crystal	symmetry	case	theory	bulk modulus K [GPa]	observed
cubic AgLi$_{3}$	Fm$\bar{3}$m	-	GGA-PBE	26	-
NbW4	Fmmm	-	PET-OMat-S (machine-learned potential)	268	-
ScCdSi	P-6m2	-	r²SCAN	81	-
cubic titanium dioxide (TiO$_{2}$)	Fd$\bar{3}$m	-	CHGNet 0.3.0 (machine-learned potential)	104	TiO2 (tetragonal): bulk modulus 206 GPa (293 K, polycrystal average from single-crystal data)
monoclinic LiPSe$_{2}$	Cc	-	GGA-PBE	19	-
orthorhombic Cd$_{8}$STe$_{7}$	Pmmm	-	PET-OMAD-S (machine-learned potential)	56	-
trigonal CSi$_{11}$	P3m1	-	MACE-MPA-0 (machine-learned potential)	88	-
trigonal ZnCdTe$_{2}$	P3m1	-	Stillinger-Weber (force field)	49	-
Ga2AlAs3	P3m1	-	PET-MAD-S 1.6 (machine-learned potential)	65	-
wurtzite SiGe	P6$_{3}$mc	-	LDA	86	-
rhombohedral In$_{4}$NP$_{3}$	R3m	-	GFN1-xTB (tight binding)	65	-
InTe	P63/mmc	-	PBE+D3	43	InTe (I4/mcm): bulk modulus 28.7 GPa (high-pressure diffraction)
hexagonal ScLiS$_{2}$	P$\bar{6}$m2	-	PET-MAD-S 1.6 (machine-learned potential)	63	-
B1 indium nitride	-	on the lattice of HfN	optB88-vdW	295	unstrained InN (Fm-3m): bulk modulus 170 GPa
InBi	F-43m	-	WC	36	-
rhombohedral manganese(II) sulfide (MnS)	R$\bar{3}$m	-	LDA	94	MnS (Fm-3m): bulk modulus 81 GPa (298 K, isothermal)